| formula | symmetry | system | method | remark | ΔHf [eV per atom] | observed |
|---|---|---|---|---|---|---|
| BaNi6Sr | R-3m | 2 + 2 superlattice | PBEsol | - | 0.0 | - |
| Al3Zr2 | Fdd2 | - | LAK | doubtful: it includes the strain energy of another functional's geometry | -0.6 | formation enthalpy -298 kJ/mol (orthorhombic Al3Zr2 type (oF40), 298 K, solution calorimetry in liquid Al) |
| Mg2S4SeTeZn4 | Cm | - | MACE-MPA-0 (machine-learned potential) | - | -0.9 | - |
| Cu4Ge2S3Se3 | Pmm2 | 2 + 2 superlattice | PBEsol | - | -0.3 | - |